Calculated properties

GaRu₂Sc₃ [P4/mmm, #123] ((001) biaxial strain, ε = +2%) was studied in PBEsol, where its atomic volume equals 17.0 Å³/atom. brookite TiO₂ [Pbca, #61] was studied in rigid-ion Morse (force field), where its atomic volume equals 10.8 Å³/atom. In the lab, it shows a volume of 10.72 Å³/atom (diffraction). CrAu5 [Cmmm] (-3.6% uniaxial strain along [010]) was studied in PBEsol, where its atomic volume equals 16.8 Å³/atom. ZnSe [P63/mmc] was studied in optB88-vdW, where its atomic volume equals 20.0 Å³/atom. Measurements on ZnSe (F-43m) find a volume of 22.55 Å³/atom (diffraction). CTe2 [Pbcn] (-1.6% biaxial strain in the (001) plane) was studied in HSE06+D3, where its atomic volume equals 37.8 Å³/atom. Cu₆Sc₂Ge [C2/m, #12] (under uniaxial strain of +1.5% in the [100] direction) was studied in PBEsol, where its atomic volume equals 14.2 Å³/atom. In5Ga3P8 [C2/m] was studied in PBEsol, where its atomic volume equals 18.9 Å³/atom. Within LDA, Ba2CuBr6 [I4/mmm] is found to have an atomic volume of 26.6 Å³/atom.